Simulation summary

MoRh2 (Pnma) by DFT-r2SCAN → cell volume per atom 14 Å^3/atom
Co2PtPdSi2 (P4mm), neutral point defect V_Si (next to 4 Co, 1 Pd and 4 Pt), 24-atom simulation cell by PBEsol+DMFT → largest paramagnetic-state d-shell local moment at long times 0.741 μ_B, largest unscreened (instantaneous) d-shell local moment 1.520 μ_B
ordered AlP0.5As0.5 (P-6m2), (11-20) face, t_film = 9.1 Å by MVS → ionization energy 5.7 eV
Au8Zn2Sn (C2/m), (110) face, t_film = 7.7 Å by DFT-PBEsol → average nearest-neighbor distance ⟨d_NN⟩ 2.620 Å, z_max − z_min of the slab's atomic positions 6.375 Å, minimum interatomic distance 2.521 Å
MgZrNi2Bi2 (I-42d), (110) face, t_film = 6.6 Å by DFT (LDA) (remark: doubtful: it includes the strain energy of another functional's geometry) → surface formation energy 1.4 J m⁻²
NbPt2Pd6 (C2/m), (001) face, t_film = 17.7 Å by PET-OMAD-S (machine-learned potential) → surface formation energy 1.7 J m⁻²
face-centered cubic Pt by DFT-r2SCAN → cell volume per atom 15 Å^3/atom [expt.: volume 15.08 Å³/atom (diffraction)]
CsCl-type CsH, (110) face, t_film = 10.5 Å by PET-OMAD-S (machine-learned potential) → surface formation energy 0.2 J m⁻²
Fe7Co (P-6m2), (11-20) face, t_film = 6.1 Å by DFT-r2SCAN (remark: doubtful: this method may have relaxed the cell to another structure than the given one) → net magnetic moment μ 2.7 Bohr magnetons per atom
CsK2At3 (P-3m1), (10-10) face, t_film = 18.1 Å by SCAN+rVV10 (remark: doubtful: it includes the strain energy of another functional's geometry) → surface formation energy 0.3 J m⁻²
Sn4As3S (Cmmm), neutral point defect V_As (site 1 of 2), 32-atom supercell, elemental reference states by DFT (LDA) (remark: doubtful: it includes the strain energy of another functional's geometry) → E_form 1.0 eV
GaAl2Te3 (C2/m) by TASK → calculated lowest direct bandgap 2.401 eV
Sc3VRu4 (P4/mmm), (110) face, t_film = 8.8 Å by DFT-HSE06 → calculated bandgap 0.0 eV
Au2Sn3 (R-3c), Ag substituting for Au, 1 in 12 by DFT-r2SCAN → average DOS within approximately ±0.4 eV of the Fermi level 0.422 states/eV per atom
C15 NbCr2 (Fd-3m) by TM → average DOS within approximately ±0.4 eV of the Fermi level 1.085 states/eV per atom
YbVO4 (I41/amd), (100) surface, 10.5 Å film by DFT-PBEsol (remark: 4f levels left out; 4f moments left out) → calculated lowest direct bandgap 2.862 eV [expt.: bulk YbVO4 (I41/amd): band gap 3.79 eV (optical absorption)]
Pd2SnSe3 (P-3), neutral point defect V_Se, 36-atom simulation cell by DFT-r2SCAN → average DOS within approximately ±0.4 eV of the Fermi level 0.433 states/eV per atom
Ti2VSi2Ge (Cmmm), neutral antisite vanadium on the Ge sublattice, 36-atom simulation cell by DFT-r2SCAN → average displacement of first-nearest-neighbor atoms away from the defect site -0.042 Å, largest atomic shift in the host crystal 0.206 Å
Fe2Ga2S5 (P-3m1), sheet, 1 layer by rVV10 (remark: not the ground state) → ΔH_f -0.5 eV atom⁻¹
Ti3AgCu4 (Pmm2), point defect Au_Ag, 1 in every 4 substituted by DFT-r2SCAN → average DOS within approximately ±0.4 eV of the Fermi level 0.757 states/eV per atom
ordered In0.5Ga1.5NSb (R3m) by BEEF-vdW (remark: doubtful: it includes the strain energy of another functional's geometry) → ΔH_f 0.2 eV atom⁻¹
Nb3VGa2C2 (P3m1) by MACE-MPA-0 (machine-learned potential) → G_H 84.39 GPa, E_VRH 216.6 GPa, C11 277.6 GPa, C12 114.7 GPa, C13 124.3 GPa, C33 224.5 GPa
zincblende CdS by EV93 → calculated largest eigenvalue gap in the neighborhood of the Fermi level 1.896 eV, calculated electronic gap between occupied and empty levels 1.896 eV [expt.: band gap 2.42 eV (sphalerite, 298 K)]
ordered MoReS3.5Se0.5 (Pm), neutral point defect V_Mo (next to 5 S and 1 Se), 24-atom supercell, elemental reference states by HSE06+D3(BJ) (remark: doubtful: it includes the strain energy of another functional's geometry) → E_form 5.0 eV
AuZn5 (P2_1/m) by DFT-r2SCAN → average DOS within approximately ±0.4 eV of the Fermi level 0.242 states/eV per atom
SrPb3Ti4O12 (Amm2) by DFT-HSE06 → calculated largest eigenvalue gap in the neighborhood of the Fermi level 3.220 eV, calculated electronic gap between occupied and empty levels 3.220 eV
Y2TeS (P63/mmc), N substituting for S, 1 in 8 by WC → average DOS within approximately ±0.4 eV of the Fermi level 0.316 states/eV per atom
ZrNbO4F (P2221), N substituting for O (next to 1 Nb), 1 in 16 by DFT-PBEsol → substitution energy 5.3 eV
TaMoS2Se2 (P2/m), two-dimensional (2D) nanosheet, number of layers: 2 by r2SCAN+D3(BJ) → E_vac − E_F 5.6 eV
ordered CdS0.2Te0.8 (Cm), (010) face, t_film = 6.8 Å by DFT-r2SCAN → surface formation energy 0.3 J m⁻²
ordered In0.5Ga0.5As0.75Sb0.25 (Fmm2) by DFT-HSE06 → calculated largest eigenvalue gap in the neighborhood of the Fermi level 0.398 eV, calculated electronic gap between occupied and empty levels 0.398 eV
Ca3LaPd4 (P4/mmm), Sr substituting for La, 1 in 4 by PET-MAD-S 1.6 (machine-learned potential) → substitution energy 0.4 eV